PBE gives Zr3Ru2WSi3 (Amm2, no. 38) a mass density of 8.442 g/cm^3, an average nearest-neighbor distance of 2.588 Å, a unit-cell parameter a of 3.532 Å, a b-axis length of 11.89 Å, a c-axis lattice parameter of 6.968 Å and a Ru–neighbour distance averaged over the 12 closest atoms of 2.851 Å.
PBEsol gives substitutional Pt on the Ni site (Pt_Ni) in MoNiP (P-62m, no. 189) (1 in 9) an energy of substitution of 0.92 eV.
PBE predicts that a thin film exposing the (11-20) face of CrB2 (about 7 Å thick) has a magnetic moment of 0.00 Bohr magnetons per atom.
PBEsol predicts that PtPdSe2S2 (Pc) (remark: doubtful: it includes the strain energy of another functional's geometry) has a ΔH_f of -0.26 eV/atom.
Experiment gives AlN (wurtzite, P63mc) an electron affinity of 1.9 eV (298 K). SCAN gives a wurtzite AlN(10-10) slab (P63mc, no. 186) (8.1 Å film) an E_vac − E_CBM of 2.90 eV.
As measured, Rb2PtI6 (Fm-3m) has a band gap of 1.33 eV (powder). r2SCAN predicts that vacancy-ordered double perovskite Rb2PtI6 has a calculated band gap E_g of 0.61 eV.
PBEsol gives the (110) surface of L10 NiFe (P4/mmm) (7.0 Å film) an average nearest-neighbor distance of 2.436 Å, a geometric slab thickness excluding atomic radii of 5.239 Å and a minimum distance between any two atoms of 2.428 Å.
PBE+D3(BJ) predicts that a 2D form of NbSnS2Se2 (P2/m, no. 10) (2 layers) (remark: doubtful: the cells may differ in a second way, such as a distortion that only some of them made, so their differences needn't come from the stated change) has a cleaving energy of 0.43 J m⁻².
HSE06+D3(BJ) gives a 2D form of MgZnBr4 (P2/m, no. 10) (1 layer) a VBM depth below vacuum of 7.99 eV.
PBE gives a neutral In antisite on the Al site (In_Al) in Al3InP4 (P-43m, no. 215) (32-atom cell, from the pure elements) (remark: doubtful: it includes the strain energy of another functional's geometry) an energy of formation of 0.97 eV.
r²SCAN+rVV10 predicts that Be2Br3Cl (Cm) has an effective mass of electrons of 0.55 m_e.
PET-OMat-S (machine-learned potential) predicts that MoCoSi (Pnma) has a mean atomic volume of 12.6 Å³ per atom.
MACE-MPA-0 (machine-learned potential) gives the (010) surface of Pb3HgSeTe3 (Amm2) (12.1 Å film) a γ_surf of 0.14 J m⁻².
r2SCAN predicts that a thin film exposing the (111) face of HfIr3 (about 9 Å thick, with Zr for the outermost Hf) has an electronic DOS in a window of about ±0.2 eV centered on the Fermi energy of 1.042 states/eV per atom.
PBE0@PBE gives a 2D form of Hf3Se2S3Te a calculated band gap E_g of 2.21 eV.
LDA gives a 2D form of PbBr2 (Cmce, no. 64) (2 layers) a cleaving energy of 0.12 J m⁻².
PET-OMAD-S (machine-learned potential) gives a sheet of InGa2Se3 an alloy formation energy referenced to the corresponding GaSe and InSe sheets of 9.542 meV per atom.
Experimentally, TiO2 (phase not stated) has an ionisation energy of 7.3 eV. r2SCAN predicts that a brookite TiO2(010) slab (Pbca, no. 61) (9.2 Å film) has a VBM depth below vacuum of 8.29 eV.
PBEsol predicts that TiSnSiO6 (P1, no. 1) (remark: doubtful) has a direction-averaged hole mass m_h (harmonic mean) of 3.769 m_e.
PBE gives an orthorhombic LaTaO4(010) slab (22.5 Å film) a VBM depth below vacuum of 6.09 eV.
revPBE+D3(BJ) predicts that Ge5SiN8 (I-4, no. 82) has a calculated widest band gap in the vicinity of the Fermi level of 1.904 eV and a calculated gap between the highest occupied and lowest unoccupied levels of 1.904 eV.
MS2 predicts that a chalcopyrite CuGaSe2(110) slab (I-42d, no. 122) (5.9 Å film) has a VBM depth below vacuum of 5.38 eV.
In the lab, NbNi3 (Pmmn) shows a volume of 12.32 Å³/atom (diffraction). PET-OMat-S (machine-learned potential) predicts that D0a NbNi3 has a mean atomic volume of 12.4 Å³ per atom.
PBEsol predicts that a NbGeSb(100) slab (P4/nmm, no. 129) (9.2 Å film) has an average nearest-neighbor distance of 2.706 Å, a geometric slab thickness excluding atomic radii of 7.432 Å and a minimum distance between any two atoms of 2.595 Å.
LDA gives a MnNiP(010) slab (Pnma, no. 62) (6.9 Å film) a γ_surf of 2.42 J m⁻².
SevenNet-l3i5 (machine-learned potential) gives a neutral Al antisite on the Cu site (Al_Cu) (next to 8 Cu) in β1-Cu3Al (32-atom cell, Al-rich) an energy of formation of -0.61 eV.
PBEsol predicts that a neutral Si vacancy (site 2 of 8) in GeSi4 (R3m) (40-atom cell, Ge-rich) (remark: doubtful) has an energy of formation of 3.12 eV.
PBE0@PBE predicts that the (11-20) surface of InAl2BP4 (P3m1) (5.6 Å film) has an E_vac − E_CBM of 4.16 eV.
PBE+D3(BJ) gives a neutral W monovacancy (V_W) (site 3 of 4) in W4SSe7 (P3m1, no. 156) (36-atom cell, from the pure elements) an energy of formation of 5.24 eV.
PBE gives a sheet of LaLuTe6 a ΔH_f of -0.94 eV/atom.
r2SCAN predicts that InGaPAs (R3m, no. 160) has a calculated E_g^dir of 0.565 eV.
PBE predicts that a RuPdGe2(100) slab (P21, no. 4) (4.8 Å film) has a VBM depth below vacuum of 4.69 eV.